Simulation summary

| Crystal | Space group | System | lab value | Theory | Remark | Result |
|---|---|---|---|---|---|---|
| La₄SnSe₃ | I4/mmm, #139 | -0.75% uniaxial deformation along [110] | - | DFT (r2SCAN) | - | volume 30 Å³ per atom |
| HfRh₄In₂Si | P4/mmm, #123 | -1% (001) biaxial strain | - | DFT (r2SCAN) | - | density of states within about 0.2 eV of the Fermi level 0.427 states/eV per atom; energy relative to the unstrained cell 2.008 meV/atom; mean in-plane stress, positive in tension -2.034 GPa |
| SiBi4Se7 | P-3m1 | - | - | r2SCAN+rVV10 | - | volume 28 Å³ per atom |
| CoNi₃Cu₂ | P3̄m1, #164 | - | - | PET-OMat-S (machine-learned potential) | - | shear modulus (Hill average) 77.60 GPa; Young's modulus (Hill average) 203.2 GPa; elastic constant C11 311.8 GPa; elastic constant C12 124.6 GPa; elastic constant C13 100.9 GPa; elastic constant C33 320.6 GPa |
| SrIr₂Si₂ | I4/mmm, #139 | +3% uniaxial deformation along [100] | - | WC | - | volume 18 Å³ per atom |
| MgCd2HgS4 | P3m1 | on the lattice of MgCd2HgSe4 | - | TASK | - | calculated band gap 1.7 eV |
| Ba₃ZrTi₂O₉ | P3̄m1, #164 | - | - | DFT (PBEsol) | doubtful | hole mass (harmonic mean over directions) 1.180 m_e |
| Rb₃NbO₄ | I4̄2m, #121 | +4.5% equibiaxial strain in (100), other strain components zero | - | SCAN | - | mean electron mass 0.61 electron masses |
| Pb3S2Br2 | C2/m | - | - | DFT (PBEsol) | - | calculated band gap 1.2 eV |
| TaNb₂Si₆ | C222, #21 | - | - | MVS | - | density of states within about 0.4 eV of the Fermi level 0.275 states/eV per atom |
| Rb₃KZn₂Pb₂ | Pm, #6 | at the lattice parameters of Rb₃KCd₂Pb₂ | - | DFT (PBEsol) | - | bulk modulus 9 GPa |
| NbV₄Rh₅ | P4/mmm, #123 | - | - | BEEF-vdW | - | energy of formation -0.4 eV per atom |
| HfAuCuIn | F4̄3m, #216 | - | - | MS2 | doubtful: it includes the strain energy of another functional's geometry | energy of formation -0.3 eV per atom |
| RbZnAuTe₂ | Cmme, #67 | -2.4% (010) biaxial strain | - | DFT (r2SCAN) | - | energy relative to the unstrained cell 4.128 meV/atom; mean in-plane stress, positive in tension -0.801 GPa |
| Pb₇SiC₄ | P3m1, #156 | at p = 4 GPa | - | r2SCAN+rVV10 | - | volume 22 Å³ per atom |
| CsCaP | P4/nmm, #129 | - | - | DFT (r2SCAN) | - | volume 35 Å³ per atom |
| Sc₄LiZnGa₂ | P4/mmm, #123 | - | - | DFT (PBEsol) | - | density of states within about 0.2 eV of the Fermi level 0.683 states/eV per atom |
| γ-germanium monotelluride | - | at p = 1 GPa | - | DFT (LDA) | doubtful: the cell's symmetry or starting geometry may have kept it from a lower structure | median energy of the optical transitions 1.154 eV |
| C₂₂F₁₄ (perfluoropentacene) | C2/m, #12 | at p = 2 GPa | - | HSE06+D3 | - | lowest optical phonon at the zone centre (negative if imaginary) 20.78 cm⁻¹ |
| Cu₂In₂S₃Te | C2, #5 | - | - | hybrid DFT (HSE06) | - | calculated band gap 1.2 eV |
| C₈H₆I₄ | P1̄, #2 | at p = 1.5 GPa | - | r2SCAN+D3(BJ) | - | hole mass (harmonic mean over directions) 0.954 m_e |
| IrPb | Cmcm | - | - | SCAN | - | density of states within about 0.4 eV of the Fermi level 0.559 states/eV per atom |
| Sc2CuS | Cmcm | - | - | DFT (r2SCAN) | - | volume 18 Å³ per atom |
| MgZnGaAl₂ | I4mm, #107 | - | - | DFT (r2SCAN) | - | density of states within about 0.2 eV of the Fermi level 0.223 states/eV per atom |
| SnSiS₂Se₂ | - | 2D form | - | DFT (PBEsol) | without LO-TO splitting | top optical phonon 448 cm⁻¹ |
| CoSnCl₆ | R3̄, #148 | - | - | N12 | - | energy of formation -0.7 eV per atom |
| SnPt₂S₄Se₂ | P3m1, #156 | +1.5% (0001) biaxial strain | - | PET-MAD-S 1.6+D3(BJ) (machine-learned potential) | - | volume 21 Å³ per atom |
| ScCoCuSn | F-43m | - | - | PBEsol+DMFT | - | largest lasting moment of a d shell in the paramagnet 0.484 μB; largest instantaneous moment of a d shell 1.427 μB; mass enhancement of the quasiparticles 1.503 |
| La₂CdZnAs₂O₂ | P4̄m2, #115 | - | - | DFT (PBEsol) | - | mean electron mass 0.24 electron masses |
| HfSi (hafnium monosilicide) | Cmmm, #65 | - | HfSi (Pnma): volume = 16.97 Å³/atom (diffraction) | PET-OMat-S (machine-learned potential) | - | volume 18 Å³ per atom |
| FeCo₃Au₃ | Cm, #8 | - | - | DFT (PBEsol) | - | density 14.40 g/cm³; mean distance to the nearest neighbour 2.489 Å; lattice constant a 11.15 Å; lattice constant b 2.751 Å; lattice constant c 6.590 Å; β of the conventional cell 109.9 ° |
| ErTaO₄ (erbium tantalate) | P2/c, #13 | - | a = 5.099 Å (300 K, synchrotron powder XRD, on the paper's own axes) | DFT (PBEsol) | - | density 9.481 g/cm³; mean distance to the nearest neighbour 1.978 Å; lattice constant a 5.087 Å; lattice constant b 5.415 Å; lattice constant c 5.277 Å; β of the conventional cell 96.73 ° |